Compound; Symmetry; Case; Method; Remark; Result; lab value
Ag3Cs3P2; #166; -; DD-RSH-CAM; -; calculated smallest direct gap 2.464 eV; -
SnZr2; #140; -; HISS; -; "elastic constant C33 242.3 GPa; elastic constant C44 92.16 GPa; Poisson's ratio (Hill average) 0.234; longitudinal speed of sound in a polycrystal 5.490 km/s; transverse speed of sound in a polycrystal 3.235 km/s; elastic Debye temperature 377.4 K"; -
AlAsN2Zr4; #187; lattice parameters set to Ti4AlAsN2 values; LDA; -; calculated band gap 0.00 eV; -
Cs3MoNaO8W; #156; biaxial ε∥ = +0.5%, (0001) plane; PBEsol; without LO-TO splitting; highest zone-center phonon frequency 924 cm⁻¹; -
MgN2Si; #8; -; LDA; doubtful: it includes the strain energy of another functional's geometry; formation energy -1.38 eV per atom; -
N4NbTiV2; #156; -; TPSS; -; density of states within about 0.2 eV of the Fermi level 0.482 states/eV per atom; -
In2Ni; #140; -; HSE06; -; bulk modulus 83 GPa; -
MnS4Sn; #10; -; r2SCAN+rVV10; -; net magnetic moment 0.50 μB per atom; -
LiNbO3-type O3TiZn; #161; -; optB88-vdW; -; formation energy -2.75 eV per atom; O3TiZn (R-3): formation enthalpy = -309.1 kcal/mol (298 K)
F6MnW; #148; -; PET-OMat-S (machine-learned potential); -; volume 16.7 Å³ per atom; -
AuGaNi2; #65; -; PBEsol; -; volume 12.9 Å³ per atom; -
CdS16W4Zn3; #3; -; mBEEF; doubtful: it includes the strain energy of another functional's geometry; formation energy -0.30 eV per atom; -
Hf2S6Ti; #164; biaxial ε∥ = -1%, (0001) plane; DD-RSH-CAM; -; calculated band gap 1.38 eV; -
CdGa4P4Se; #160; uniaxial [0001] strain of -0.5%; MACE-MPA-0 (machine-learned potential); -; "energy relative to the unstrained cell 0.204 meV/atom; uniaxial stress, positive in tension -0.577 GPa"; -
BiNbTiV; #139; +1% equibiaxial strain in (100), other strain components zero; PET-OMAD-S (machine-learned potential); without LO-TO splitting; highest zone-center phonon frequency 231 cm⁻¹; -
MoW2; #67; -; PBEsol; -; resistivity at 300 K 6.0 μΩ cm; -
Cd2Zn3O5; Cm; -; r2SCAN0; -; calculated band gap 2.59 eV; Cd0.4Zn0.6O (alloy, wurtzite, P63mc): optical gap = 2.95 eV (direct, electrodeposited polycrystalline film, optical transmission)
In2S3; R-3c; -; PBEsol; -; volume 22.0 Å³ per atom; volume = 21.83 Å³/atom (diffraction)
HfO2Ti3Zr2; #44; -; MACE-MPA-0 (machine-learned potential); -; "transverse speed of sound in a polycrystal 2.862 km/s; elastic Debye temperature 381.6 K"; -
HgMg3Se2Te2; #35; -; PBEsol; -; mean electron effective mass 0.12 electron masses; -
CdSSe5Zn5; #8; [001]–[010] shear strain: +2.4%; LDA; -; "energy relative to the unstrained cell 0.997 meV/atom; shear stress 0.601 GPa"; -
AgGaSc; #187; uniaxial [1-100] strain of +1.5%; r²SCAN; -; "density of states within about 0.2 eV of the Fermi level 0.691 states/eV per atom; mean Fermi velocity 4.358 10⁵ m/s; energy relative to the unstrained cell 1.961 meV/atom; uniaxial stress, positive in tension 2.239 GPa"; -
Si2Ta2Ti; #127; -; WC; doubtful: it includes the strain energy of another functional's geometry; formation energy -0.71 eV per atom; -
FrS2Y; #194; -; PBEsol; -; static dielectric constant 13.0; -
graphite (C); #194; -; BEEF-vdW; "doubtful: it relaxed to a cell whose proportions differ from the given one's by over 8%; without LO-TO splitting"; highest zone-center phonon frequency 1568 cm⁻¹; highest zone-centre phonon = 1338 cm⁻¹ (polycrystal, UV Raman)
TiTaCo2Si2; Amm2; -; TM; -; formation energy -0.43 eV per atom; -
Cs2SnBrCl3I2; Fmm2; +2% biaxial strain in the (100) plane; HSE06; -; calculated band gap 1.88 eV; -
F3OW; #63; biaxial ε∥ = +2.4%, (100) plane; rVV10; -; "density of states within about 0.2 eV of the Fermi level 0.894 states/eV per atom; energy relative to the unstrained cell 17.48 meV/atom; mean in-plane stress, positive in tension 8.458 GPa"; -
TiIr2Au; P4/mmm; on the lattice of TiIr2Cu; r2SCAN+SOC; -; "density of states within about 0.2 eV of the Fermi level 0.545 states/eV per atom; mean Fermi velocity 4.294 10⁵ m/s"; -
1T-MoTe2; -; -; HSE06; doubtful: it includes the strain energy of another functional's geometry; energy relative to the trigonal prismatic (2H) structure 223.9 meV/atom; -
ZrS; P4/nmm; +2% biaxial strain in the (001) plane; r²SCAN; -; "lattice constant a 3.672 Å; lattice constant c 5.474 Å; density 5.547 g/cm³; mean distance to the nearest neighbour 2.655 Å; shortest distance from S to its first shell of neighbours 2.655 Å; longest distance from S to its first shell of neighbours 2.819 Å"; unstrained ZrS (tetragonal, P4/nmm): a = 3.55, c = 6.31 Å
Cd3S4Zn; #160; -; r2SCAN+SOC; -; calculated smallest direct gap 1.628 eV; -